Ga2In3PAs4 (Imm2); DFT (r2SCAN) (remark: without LO-TO splitting); highest zone-center phonon 327 cm⁻¹
Hf-Mo-Ru compound Hf2MoRu (P4/mmm); vdW-DF2 (remark: without LO-TO splitting); highest zone-center phonon 196 cm⁻¹
B4 MgSe, (10-10) in-plane biaxial strain of -1.5%; hybrid DFT (HSE06) (remark: without LO-TO splitting); highest zone-center phonon 296 cm⁻¹
NaMgCuF6 (sodium magnesium copper fluoride) (P312); SevenNet-l3i5 (machine-learned potential) (remark: without LO-TO splitting); highest zone-center phonon 440 cm⁻¹
YCo2BGe (I4mm); MACE-MPA-0 (machine-learned potential) (remark: without LO-TO splitting); highest zone-center phonon 447 cm⁻¹
Co-Ni-Al compound CoNiAl5 (Cm); MACE-MPA-0 (machine-learned potential) (remark: without LO-TO splitting); highest zone-center phonon 383 cm⁻¹
LaZnIn2 (P4/mmm); PET-OMat-S (machine-learned potential) (remark: without LO-TO splitting); highest zone-center phonon 141 cm⁻¹
La3FeBi (R3m), -2% biaxial strain in the (0001) plane; MACE-MPA-0 (machine-learned potential) (remark: without LO-TO splitting); highest zone-center phonon 126 cm⁻¹
Li2ThGeSe4 (P2/m), on the lattice of Li2ThSnSe4; DFT (PBEsol) (remark: without LO-TO splitting); highest zone-center phonon 237 cm⁻¹
Hf3ZrCN3 (Pm-3m); DFT (r2SCAN) (remark: without LO-TO splitting); highest zone-center phonon 566 cm⁻¹
LiIrSe2 (lithium iridium selenide) (P-3m1); DFT (PBEsol) (remark: without LO-TO splitting); highest zone-center phonon 325 cm⁻¹
AgPbF6 (silver lead fluoride) (P-1), keeping the AgSnF6 lattice; DFT (r2SCAN) (remark: without LO-TO splitting); highest zone-center phonon 529 cm⁻¹
hafnon (HfSiO4), (001) in-plane biaxial strain of +2%; DFT (PBEsol) (remark: without LO-TO splitting); highest zone-center phonon 982 cm⁻¹; vs experimental value: unstrained HfSiO4 (I41/amd): highest zone-centre phonon 1022 cm⁻¹ (powder, Raman spectroscopy)
Mn2B2Si (Cmmm); PET-OMat-S (machine-learned potential) (remark: without LO-TO splitting); highest zone-center phonon 854 cm⁻¹
ZrMo2SiC4 (P3m1); hybrid DFT (HSE06) (remark: without LO-TO splitting); highest zone-center phonon 775 cm⁻¹
RuBa2BO6 (Fm-3m); MACE-MPA-0 (machine-learned potential) (remark: not the ground state; without LO-TO splitting); highest zone-center phonon 566 cm⁻¹
Mg2SeTe (P3m1), at 6 GPa; PET-OMAD-S (machine-learned potential) (remark: without LO-TO splitting); highest zone-center phonon 334 cm⁻¹
K2LuInO4 (potassium lutetium indium oxide) (P2/m); DFT (r2SCAN) (remark: without LO-TO splitting); highest zone-center phonon 520 cm⁻¹
YNiInSi2 (yttrium nickel indium silicide) (I-4m2); MACE-MPA-0 (machine-learned potential) (remark: without LO-TO splitting); highest zone-center phonon 441 cm⁻¹
CsVCl6 (cesium vanadium chloride) (R-3); DFT-LDA (remark: without LO-TO splitting); highest zone-center phonon 354 cm⁻¹
Ba2CoAuN (barium cobalt gold nitride) (P4/mmm); SevenNet-0 (machine-learned potential) (remark: without LO-TO splitting); highest zone-center phonon 777 cm⁻¹
Ga2TeS (P63mc), at 2 GPa; PET-OMat-S+D3(BJ) (machine-learned potential) (remark: without LO-TO splitting); highest zone-center phonon 313 cm⁻¹
BaRuNiGe2 (barium ruthenium nickel germanide) (I-4m2); DFT (PBEsol) (remark: without LO-TO splitting); highest zone-center phonon 290 cm⁻¹
Al3GaAs3Sb (Cm); hybrid DFT (HSE06) (remark: without LO-TO splitting); highest zone-center phonon 363 cm⁻¹